DFT results

Q: What does r2SCAN0 give for Y5O4F7 (space group Aem2)?
A: The magnetic moment per atom is 0.00 Bohr magnetons per atom.

Task: estimate the PBE result for Rb2PdBr4 (space group P4/mmm).
Answer: mean atomic volume 39.7 Å³/atom

Q: What does r²SCAN give for Al1 Fe1 Li1 Si1 (space group F-43m, cubic)?
A: The modulus of rigidity is 63 GPa and the Young's modulus is 158 GPa.

Q: What does r²SCAN give for Ni1 Rh1 Y2 (space group Fm-3m, cubic)?
A: The calculated VBM–CBM gap is 0.00 eV.

Q: What does HSE06 give for O2 Rb1 Sc1 (space group P6<sub>3</sub>/mmc, hexagonal)?
A: The calculated VBM–CBM gap is 5.10 eV.

Measurements on Ga1 H4 Na1 (Cmcm) find a volume of 13.32 Å³/atom (diffraction).
Q: What does r²SCAN give for Ga1 H4 Na1 (space group I-4, tetragonal)?
A: The mean atomic volume is 13.8 Å³/atom.

Task: estimate the HSE06 result for Ac1 Al1 F6 (space group R-3m, rhombohedral).
Answer: magnetic moment per atom 0.00 Bohr magnetons per atom

Task: estimate the r²SCAN result for Zr4NiAl3 (space group Amm2) (no spin).
Answer: crystal density 5.52 g/cc, cohesive energy E<sub>c</sub> 5.24 eV per atom and DOS at the Fermi level 0.76 per eV per atom

Task: estimate the PBE result for Cs2NaTlAs2 (space group Ibam).
Answer: mean atomic volume 35.8 Å³/atom

Task: estimate the r2SCAN+U result for Co1 Ni6 O7 (space group R3m, rhombohedral).
Answer: magnetic moment per atom 0.00 Bohr magnetons per atom

Task: estimate the PBEsol+DMFT at 600 K, paramagnetic result for Ca2SnVO6 (space group P21/c) (double counting: following, kelvin: 600).
Answer: DMFT band gap in the paramagnetic phase 0.5 eV, largest long-lived local moment along one axis in paramagnetic DMFT 1.0 μB and largest DMFT instantaneous on-site magnetic moment (z component) 1.53 μB

Task: estimate the HSE06 result for Fe2SeS3 (space group Pm).
Answer: calculated minimum direct energy gap 2.38 eV

Q: What does the learned potential PET-MAD, at its own relaxed structure and not DFT's give for NaCuGa (space group Imma)?
A: The volume per atom (ML potential) is 16.74 Å³/atom, the formation energy calculated with a machine-learned force field (MLFF) is -0.046 eV per atom and the energy with respect to competing phases using a machine-learning interatomic potential is 84 meV/atom.

Q: What does r²SCAN give for N2 Pb1 Si1 (space group I-42d, tetragonal)?
A: The calculated VBM–CBM gap is 0.53 eV.

Q: What does HSE06 give for ScSbSe3 (space group R3m)?
A: The calculated VBM–CBM gap is 1.27 eV.

Q: What does r²SCAN give for H4 Na2 Pt1 (space group P4/mmm, tetragonal)?
A: The crystal density is 4.64 g/cc, the ΔE vs. competing phases is -28 meV/atom and the cohesive energy E<sub>c</sub> is 2.90 eV per atom.

Q: What does r²SCAN give for Ca2 N2 Y1 (space group R-3m, rhombohedral)?
A: The mean atomic volume is 20.1 Å³/atom.

Task: estimate the r²SCAN result for ScNbO4 (space group P-421m).
Answer: heat of formation -3.33 eV per atom

Q: What does r²SCAN give for Fe1 Ir1 (space group P-6m2, hexagonal)?
A: The crystal density is 15.56 g/cc, the ΔE vs. competing phases is 108 meV/atom, the cohesive energy E<sub>c</sub> is 5.99 eV per atom and the DOS at the Fermi level is 0.68 per eV per atom.

Q: What does r²SCAN give for F4 Mn1 Na1 (space group P2<sub>1</sub>/c, monoclinic)?
A: The crystal density is 3.30 g/cc, the ΔE vs. competing phases is -23 meV/atom and the cohesive energy E<sub>c</sub> is 4.26 eV per atom.

Task: estimate the r2SCAN+rVV10 result for F5 Fr2 O1 Pa1 (space group I4mm, tetragonal).
Answer: crystal density 6.19 g/cc and ΔE vs. competing phases 91 meV/atom

Q: What does HSEsol give for Ag1 Cl6 K2 Pt1 (space group P2<sub>1</sub>/c, monoclinic)?
A: The magnetic moment per atom is 0.00 Bohr magnetons per atom.

Q: What does r²SCAN give for Cs1 Cu1 F4 (space group P4/mmm, tetragonal)?
A: The maximum on-site magnetic moment is 1.06 μB, the saturation magnetic polarisation J<sub>s</sub> is 0.00 T and the energy of the lowest non-ferromagnetic order relative to the ferromagnetic state is -270 meV per magnetic atom.

Q: What does r2SCAN+U+rVV10 give for K2VBr4F2 (space group I4/mmm)?
A: The magnetic moment per atom is 0.00 Bohr magnetons per atom.